Computed values

crystal; space group; system; lab value; theory; remark; result
Sc₃Al; P6₃/mmc, hexagonal; -; -; LDA; doubtful: it includes the strain energy of another functional's geometry; formation energy from the elements -0.28 eV atom⁻¹
Sc₂In₃YN₆; Cm, monoclinic; -; -; PW91; -; m_e* 0.20 m0
simple cubic arsenic; -; -; -; PBEsol; -; "electronic DOS g(E_F) 0.410 states/eV per atom; elastic tensor component C44 25.36 GPa"
CoCaCr₄O₈; F4̄3m, cubic; -; -; PET-OMat-S (machine-learned potential); "not the ground state; without LO-TO splitting"; top zone-centre optical mode 686 cm⁻¹
Ta₆V₃Ni₃C₂; Imm2, orthorhombic; -; -; PBE; -; net spin moment 0.00 μB per atom
TaGe2Sb; P3m1; -; -; optB88-vdW; doubtful: it includes the strain energy of another functional's geometry; formation energy from the elements 0.38 eV atom⁻¹
TaRuO₄; Pmn2₁, orthorhombic; -; -; LDA; -; density of states N(E) averaged over approximately E_F ± 0.4 eV 0.413 states/eV per atom
In₄CN₃; Pm3̄m, cubic; -; -; PBEsol; -; "mass density 8.325 g/cm3; ⟨d_NN⟩ 2.339 Å; cell length a 4.678 Å; ⟨d⟩ from the In site to its 6 NNs 2.339 Å"
Ta₃SnO₆; P6₃/mcm, hexagonal; -; -; MACE-MPA-0 (machine-learned potential); without LO-TO splitting; top zone-centre optical mode 565 cm⁻¹
ScCu₂GaO₄; P3̄m1, trigonal; -; -; LDA; -; m_e* 0.49 m0
BiIn₃O₆; R3, rhombohedral; -; -; BLYP; -; harmonic mean of the directional hole effective masses 2.907 m0
Ta₃CN₂; Pmm2, orthorhombic; -1.6% uniaxial strain along [100]; -; PBEsol; -; "cell length a 2.867 Å; b-axis length 9.033 Å; unit cell dimension c 5.271 Å; mass density 14.18 g/cm3; ⟨d_NN⟩ 2.086 Å; minimum first-shell distance around N 2.039 Å"
Cd₆S₅Se; P3m1, trigonal; -; -; PBE+rVV10L; -; m_e* 0.10 m0
ScGa₂AlO₆; Cm, monoclinic; -; -; LDA; -; bulk modulus K 174 GPa
L12 PdAu3; Pm-3m; +3% uniaxial strain along [001]; -; PET-OMat-S (machine-learned potential); without LO-TO splitting; top zone-centre optical mode 158 cm⁻¹
silver; -; -; -; r2SCAN; -; "density of states N(E) averaged over approximately E_F ± 0.2 eV 0.259 states/eV per atom; Fermi velocity averaged over the Fermi surface 14.67 10⁵ m/s"
ZnSc2O4; Fd-3m; -2% biaxial strain in the (001) plane; -; PBEsol; -; volume 11.5 Å³ per atom
Ag3Pd3Sn2; Pm; -; -; AM05; doubtful: it includes the strain energy of another functional's geometry; formation energy from the elements -0.30 eV atom⁻¹
Sn₃SSe₅; P3m1, trigonal; -1% biaxial strain in the (0001) plane; unstrained Sn3SSe5 (alloy, P-3m1): optical gap 1.41 eV (300 K, piezoreflectance); HSE06@PBE; -; calculated minimum direct band gap 1.412 eV
HfSiP₂I₂; Pm, monoclinic; at 0.5 GPa; -; rev-vdW-DF2; -; volume 27.2 Å³ per atom
ordered FeGe₀.₅Si₀.₅; P6̄m2, hexagonal; -; -; r2SCAN; doubtful: it includes the strain energy of another functional's geometry; formation energy from the elements -0.05 eV atom⁻¹
SrMnAsBi; I4/mmm, tetragonal; -; -; PBE; -; "mass density 6.634 g/cm3; ⟨d_NN⟩ 2.917 Å; cell length a 4.387 Å; unit cell dimension c 22.19 Å; ⟨d⟩ from the Sr site to its 12 NNs 3.494 Å"
HgMg4Te5; I-4; -; -; LAK; -; harmonic mean of the directional hole effective masses 0.424 m0
ordered Sc₀.₅Al₀.₅N; P3m1, trigonal; at 20 GPa; -; PBE; without LO-TO splitting; top zone-centre optical mode 742 cm⁻¹